Simulation summary

[PBEsol+DMFT at 600 K with no U on the anions] beta-manganese(IV) oxide, double counting: following, bands: pbesol, kelvin: 600, wavelength: 633: energy gap of the paramagnetic state in the DFT+DMFT calculation of optical properties = 0.9 eV, DMFT reflectance at 633 nm = 33 %, DMFT-calculated linear absorption coefficient for 633 nm light = 16.8 per μm, optical absorption edge of the insulator at α = 5 μm⁻¹ from dynamical mean-field theory = 1.4 eV, solar absorptance αs of the 200 nm insulating film (DMFT) = 70 %; vs observed: MnO2 (pyrolusite, P42/mnm): band gap 0.25 eV
[r2SCAN] Mg2PtHg (Fm-3m, No. 225), (1 1 0) face: work function φ = 4.14 eV
[r2SCAN] V2Mn5Co2Al3 (Immm, No. 71), (0 1 0) face: surface energy per unit area = 2.09 J m⁻²
[r2SCAN] low quartz (silicon(IV) oxide): volumetric mass density = 2.63 g/cm³, E_compound − E_competing phases = -351 meV/atom, energy of cohesion = 6.47 eV per atom; vs observed: density 2.65 g/cm³ (α-quartz (low quartz)), cohesive energy 1859 kJ/mol, or 6.4226 eV per atom (α-quartz, 298 K, enthalpy of atomisation from thermochemical data)
[r2SCAN] Ti3NbO7N (Cm, No. 8): theoretical energy band gap = 2.04 eV
[r2SCAN] MnFeCoSi (P42/mmc): modulus of rigidity (G) = 125 GPa, Young's modulus = 319 GPa
[r2SCAN+U] double perovskite La2NiTiO6: lowest optic-mode frequency ω_opt,min = 69 1/cm
[r2SCAN] ThSn2O6 (C2/m), (20-1) surface: surface energy per unit area = 1.06 J m⁻²
[HSE06] Nb2SiTe4 (P21/c, No. 14): theoretical energy band gap = 0.35 eV; vs observed: band gap 0.3 eV (monoclinic layered, single crystal, 77 K, ARPES)
[r2SCAN+rVV10] bismuth sulphide (P-3m1, No. 164), (0001) face: ionization potential (IP) = 6.44 eV
[HSE06] SeO2 (P212121): theoretical direct band gap = 4.53 eV, bandgap calculated with spin–orbit coupling (SOC) = 4.28 eV
[G0W0 with spin-orbit coupling] lithium metathiogermanate (P61, No. 169): theoretical energy band gap = 3.90 eV
[PBEsol, for the best-conducting or the mean polarisation] U2Mo2C3 (C2/m, No. 12), wavelength: 633, thickness: 10 (remark: above a zero of ε1 at 1.28 eV that is too damped to count): lowest plasmon energy (best-conducting or mean polarization) = 17.41 eV
[r2SCAN] NbSi (Cmcm): r2SCAN resistivity of a square wire of width 8 nm at 300 K, including any spin-orbit correction = 32.6 micro-ohm cm, τ_Drude (300 K, r2SCAN, SOC-corrected where applicable) = 5.1 fs, r2SCAN Ziman electron-phonon resistivity at 77 K, SOC-corrected where applicable = 5.65 micro-ohm cm, ωp (r2SCAN + SOC correction, if any) = 5.52 eV, d ln ρe-ph/dT at T = 300 K (r2SCAN, SOC-corrected where applicable) = 0.361 % per K, ratio of the resistivity along the least conductive direction to that along the most conductive = 1.70
[PBEsol] Sc2Hf5N8 (I4/mmm, No. 139), wavelength: 633, thickness: 10: lowest principal plasma energy = 4.83 eV, median-to-maximum ratio of the plasma frequencies along the three principal axes = 1, transparency bandwidth above the lowest plasmon energy = 0.34 eV, reflectance R at λ = 633 nm = 12 %, plasmonic quality factor −ε1/ε2 at 633 nm = 0.00, lightness L* = 53
[r2SCAN+U] Cr4Ti5GeO18 (P1, No. 1) (remark: the magnetic order is undecided): magnetization M = 0.21 μ_B/atom
[r2SCAN+rVV10, Reuss's bound at 300 K] NaBC (P63/mmc, No. 194): bulk modulus in the Reuss approximation at T = 300 K from the r2SCAN meta-GGA = 125.4 GPa
[HSE06] Zn2PdAuO4 (P2/m): theoretical energy band gap = 1.29 eV
[r2SCAN] Ag2PtO3 (C2/m, No. 12), (1 0 0) face: work function φ = 5.56 eV
[r2SCAN+rVV10] Fe2Se3S (P21, No. 4), (2 1 -1) face, treated as non-magnetic: surface energy per unit area = 1.08 J m⁻²
[r2SCAN] ErInO3 (Ibca, No. 73): modulus of rigidity (G) = 62 GPa, Young's modulus = 165 GPa
[r2SCAN] CaZrSb (P4/nmm, No. 129), (0 0 1) face: surface energy per unit area = 0.46 J m⁻²
[r2SCAN] CaScTaNbO3N3 (R3, No. 146), (02-21) face: surface energy per unit area = 1.52 J m⁻²
[Boltzmann equation in r2SCAN+U] Li2Mn2OF6 (P-1, No. 2) (remark: without scattering by spins): κ_lat anisotropy ratio (max/min) at 300 K from BTE calculations using r2SCAN with a Hubbard U correction = 1.46, r2SCAN+U BTE phonon thermal conductivity κph in the direction of poorest heat conduction at 300 K = 1.78 W/m·K, r2SCAN+U direction-averaged lattice thermal conductivity κL at 300 K = 2.30 W/m·K